Simulation summary

chalcopyrite copper gallium sulfide (No. 122) | DFT-LDA | volume: 18.0 Å³ per atom; vs measured: volume = 18.72 Å³/atom (diffraction)
AgSn2Te3 (silver tin telluride) (No. 71) | DFT-LDA | density of states within about 0.2 eV of the Fermi level: 0.365 states/eV per atom | shear modulus (Hill average): 24.61 GPa | Young's modulus (Hill average): 64.81 GPa | Poisson's ratio (Hill average): 0.317 | longitudinal speed of sound in a polycrystal: 3.542 km/s | transverse speed of sound in a polycrystal: 1.834 km/s